GaAuNi2 (space group #123) ((001) plane strained biaxially by -2.4%) was studied in PBEsol, where its lowest optical phonon at the zone centre (negative if imaginary) equals 94.95 cm⁻¹.
Rb2TiCl2Br4 (space group C2/m) was studied in r2SCAN, where its lattice constant a equals 12.35 Å, its lattice constant b equals 7.366 Å, its lattice constant c equals 6.147 Å, its density equals 3.633 g/cm³, its mean distance to the nearest neighbour equals 2.685 Å and its β of the conventional cell equals 95.10 °.
AcLuS3 (space group Cmcm) was studied in HSE06, where its calculated band gap equals 1.76 eV.
In the lab, Ga3P2Sb (alloy, F-43m) shows a highest zone-centre phonon of 335 cm⁻¹ (film, Raman scattering). Within PBEsol, Ga3P2Sb (space group #8) (remark: without LO-TO splitting) is found to have a highest zone-center phonon frequency of 361 cm⁻¹.
ordered PbMgS1.5Se0.5 (space group #25) was studied in PET-MAD-S 1.6 (machine-learned potential), where its volume equals 29.5 Å³ per atom.
CuPd2 (space group #139) (lattice parameters set to Au2Cu values) was studied in r2SCAN, where its resistivity times mean free path, ρλ (in the basal plane) equals 7.744 10⁻¹⁶ Ω m² and its resistivity times mean free path, ρλ (along c) equals 10.11 10⁻¹⁶ Ω m².
Within PBEsol, Mg6SSe2Te3 (space group Pm) is found to have a hole mass (harmonic mean over directions) of 0.676 m_e, a shear modulus (Hill average) of 13.42 GPa, a Young's modulus (Hill average) of 36.37 GPa, a highest zone-centre vibration of the computed cell of 327.9 cm⁻¹, a Poisson's ratio (Hill average) of 0.355 and a longitudinal speed of sound in a polycrystal of 4.161 km/s.
ZrLiSe2 (space group #164) (+0.75% [0001] uniaxial strain) was studied in MACE-MPA-0 (machine-learned potential), where its lowest optical phonon at the zone centre (negative if imaginary) equals 127.1 cm⁻¹.